At the r2SCAN level, Al5 Co4 W1 (P4/mmm) shows an average volume per atom of 12 Å³/atom. At the PBEsol level, triiron boride (Fe3B) (Pnma) (+2% (010) biaxial strain) shows an a of 5.350 Å, a b of 6.436 Å, a length of lattice vector c of 4.406 Å, a theoretical density of 7.808 g/cm3, a mean nearest-neighbour (NN) spacing of 2.064 Å and a minimum first-shell distance around Fe of 2.046 Å. In the lab, Fe3B (Pnma) shows a = 5.43, b = 6.66, c = 4.45 Å (polycrystal, X-ray and electron diffraction, on the paper's own axes). In the lab, unstrained Fe3B (phase not stated) shows a density of 7.383 g/cm³ (X-ray). At the MS-B86bl level, C4 Hg1 N4 Ni1 S4 (I-4) (remark: doubtful: it includes the strain energy of another functional's geometry) shows a formation energy from the elements of 0.3 eV atom⁻¹. At the TPSS level, Au1 Pd6 Pt1 (P4/mmm) shows a calculated VBM–CBM gap of 0.0 eV. At the LDA level, CH7N7O4 (Pc) (at 4 GPa) (remark: doubtful) shows a hole effective mass (harmonic mean over directions) of 4.921 m0. At the r²SCAN+D3(BJ) level, C7H4Br2S (P21/m) (remark: doubtful) shows a hole effective mass (harmonic mean over directions) of 3.741 m0. At the SCAN+rVV10 level, As4 Ba2 Cr4 N1 (Pmmm) (spin polarization neglected) shows an electronic density of states near the Fermi level (within about 0.4 eV) of 0.815 states/eV per atom. At the HSE06 level, yttrium sesquisulfide (Y2S3) (P-3m1) shows a calculated direct band gap of 3.042 eV, a G_VRH of 15.87 GPa, a Young's modulus (Voigt–Reuss–Hill average) of 44.35 GPa, a C11 of 102.3 GPa, a C12 of 66.92 GPa and a C13 of 57.98 GPa. As measured, Y2S3 (monoclinic, P21/m) has a band gap of 2.58 eV. At the HSE06 level, monoclinic calcium pyroniobate shows a calculated direct band gap of 4.603 eV. At the HSE06 level, Ga4 Hg1 In1 Se8 (P-42m) (-1% (001) biaxial strain) shows an electronic density of states near the Fermi level (within about 0.4 eV) of 0.191 states/eV per atom. According to PBEsol, NpAsS (P4/nmm) (+1.5% biaxial strain in the (001) plane) has an a of 3.854 Å, a length of lattice vector c of 7.888 Å, a theoretical density of 9.752 g/cm3, a mean nearest-neighbour (NN) spacing of 2.725 Å, a minimum first-shell distance around S of 2.724 Å and a maximum first-shell bond length around sulfur of 2.774 Å. In the lab, unstrained NpAsS (ZrSiS type, P4/nmm) shows a = 3.883, c = 8.344 Å. At the PBEsol level, Ruddlesden-Popper distrontium stannate (I4/mmm) (-3% [110] uniaxial strain, lateral dimensions fixed) shows a total energy per atom referenced to zero strain of 8.957 meV/atom and a longitudinal stress in uniaxial tension (+) or compression (−) of -6.481 GPa. At the PBEsol level, CrCo2PdN (P4/mmm) (+2.4% uniaxial strain along [001]) shows an electronic density of states near the Fermi level (within about 0.2 eV) of 1.180 states/eV per atom, a spin polarization near the Fermi level of 7.06 % and a largest on-site spin moment of 1.853 μ_B. According to BEEF-vdW, Zr2IrCo (R-3m) has an electronic density of states near the Fermi level (within about 0.4 eV) of 0.716 states/eV per atom and a largest on-site spin moment of 1.211 μ_B. At the HSE06 level, Zn3S2Te (P63mc) shows a calculated direct band gap of 1.306 eV. According to HSE06, MgHg2Te3 (P-3m1) has an electronic density of states near the Fermi level (within about 0.2 eV) of 0.414 states/eV per atom.